{"formula": "2H Cu3Al martensite", "xc": "PBE", "a-axis lattice constant [Å]": 4.237, "unit-cell edge length b [Å]": 5.206, "unit-cell edge length c [Å]": 4.523, "calculated density [g/cm^3]": 7.244, "average nearest-neighbor distance ⟨d_NN⟩ [Å]": 2.596, "closest atom–atom distance [Å]": 2.593}
{"formula": "rhombohedral InGaSSe", "sg": "#160", "case": "2D slab, 4 ML", "xc": "optB86b-vdW", "remark": "doubtful", "electron affinity (EA) [eV]": 4.25}
{"formula": "monoclinic Sb4SeS5", "sg": "#8", "case": "2D slab, 3 ML", "xc": "PBE+D3", "remark": "doubtful", "ionisation energy [eV]": 5.30}
{"formula": "tetragonal AlInGa2As4", "sg": "#111", "xc": "LDA", "cell volume per atom [Å³ per atom]": 23.3}
{"formula": "trigonal SnSSe", "sg": "#156", "case": "2D slab, 1-layer slab", "measured": "SnSSe (alloy, P-3m1): band gap = 1.59 eV (nanostructure, diffuse reflectance)", "xc": "PBE0@PBE", "calculated E_g [eV]": 2.31}
{"formula": "tetragonal B2Te5(100) surface", "sg": "#87", "case": "11.5-Å-thick slab", "xc": "r2SCAN", "γ_surf [J/m2]": 0.23}
{"formula": "rutile (titanium(IV) oxide)", "case": "niobium-on-titanium substitution, substituted fraction x = 1/8", "xc": "PET-OMAD-S (machine-learned potential)", "substitution energy [eV]": 1.33}
{"formula": "trigonal In2GaSb3", "sg": "#156", "xc": "PBEsol", "E_form [eV/atom]": -0.09}
{"formula": "HfTiO4", "sg": "C2/m", "case": "(100) surface, 6.0 Å film", "xc": "PBEsol", "average nearest-neighbor distance ⟨d_NN⟩ [Å]": 1.889, "slab thickness between the outermost nuclei [Å]": 4.306, "closest atom–atom distance [Å]": 1.772}
{"formula": "trigonal B2NP", "sg": "#156", "case": "germanium-on-phosphorus substitution, 25% Ge doping", "xc": "PBEsol", "a-axis lattice constant [Å]": 2.862, "unit-cell edge length c [Å]": 4.960, "average distance from the dopant site to its 4 nearest neighbors [Å]": 1.968, "change in average atomic volume [%]": 1.320}
{"formula": "anhydrite (anhydrous calcium sulfate)", "case": "neutral oxygen monovacancy (site 2 of 2), relative to the pure elements, supercell of 36 atoms", "xc": "LDA", "remark": "doubtful: it includes the strain energy of another functional's geometry", "formation enthalpy [eV]": 3.36}
{"formula": "TiGeO4", "sg": "P-421m", "case": "neutral O vacancy (next to 2 Ge and 1 Ti), 24-atom cell", "xc": "r2SCAN", "calculated largest gap near E_F [eV]": 0.975, "calculated energy separation between the highest filled and lowest empty states [eV]": 0.975}
{"formula": "monoclinic InGaO3", "sg": "C2/m", "case": "(100) surface, 12.7 Å film", "xc": "PBEsol", "ionisation energy [eV]": 6.74}
{"formula": "orthorhombic RuWO5", "sg": "#38", "xc": "r2SCAN", "average DOS within approximately ±0.4 eV of the Fermi level [states/eV per atom]": 0.244}
{"formula": "tetragonal Ti2AgCu(110) surface", "sg": "#99", "case": "8.9-Å-thick slab", "xc": "PBEsol", "average DOS within approximately ±0.2 eV of the Fermi level [states/eV per atom]": 0.869}
{"formula": "cubic potassium metatantalate", "sg": "#221", "case": "neutral tantalum monovacancy, relative to the pure elements, supercell of 35 atoms", "xc": "PET-OMat-S (machine-learned potential)", "formation enthalpy [eV]": 17.64}